Computed values

VMo3Se4Te4 in No. 8 by rev-vdW-DF2 → formation energy -0.46 eV/atom
Cr4NbTa in No. 216 by LDA (VWN) → density of states within about 0.2 eV of the Fermi level 1.112 states/eV per atom
RhNb in No. 51, +1% uniaxial strain along [010] by DFT (r2SCAN) → lattice constant a 4.557 Å, lattice constant b 2.840 Å, lattice constant c 4.881 Å, density 10.29 g/cm³, mean distance to the nearest neighbour 2.739 Å, shortest distance from Nb to its first shell of neighbours 2.739 Å; vs expt.: RhNb (Pmma): a = 4.51, b = 2.813, c = 4.808 Å (diffraction, on the paper's own axes)
TiZrBa2O6 in No. 123, +2% biaxial strain in the (110) plane by DFT (r2SCAN) → energy relative to the unstrained cell 10.79 meV/atom, mean in-plane stress, positive in tension 6.364 GPa
Si2GeSn in No. 115, +1% biaxial strain in the (110) plane by DFT (r2SCAN) → lowest optical phonon at the zone centre (negative if imaginary) 86.55 cm⁻¹
PbGe3Se4 in Pm, -1.5% biaxial strain in the (001) plane by DFT (LDA) (remark: doubtful: the gap is so narrow that the bands may be inverted) → mean electron effective mass 0.18 m_e
AlAsO4 in No. 82, -2% uniaxial strain along [001] by DFT-PBEsol → calculated smallest direct gap 4.409 eV
SrBeS4 in P21/c by DFT-PBEsol → calculated band gap 0.74 eV
NbO2, two-dimensional crystal, +1% biaxial strain in its plane by DFT-PBE → density of states within about 0.2 eV of the Fermi level 0.760 states/eV per atom, energy relative to the unstrained cell 3.861 meV/atom, mean in-plane stress, positive in tension 2.688 N/m
corundum-type Cr2O3, -3% biaxial strain in the (0001) plane, other dimensions held by rigid-ion Morse (force field) → energy relative to the unstrained cell 33.12 meV/atom, mean in-plane stress, positive in tension -19.20 GPa
ZnHgS2 in No. 156 by DFT (LDA) → mean electron effective mass 0.06 m_e
PbSi5 in No. 156 by DFT-PBEsol → lowest optical phonon at the zone centre (negative if imaginary) 49.53 cm⁻¹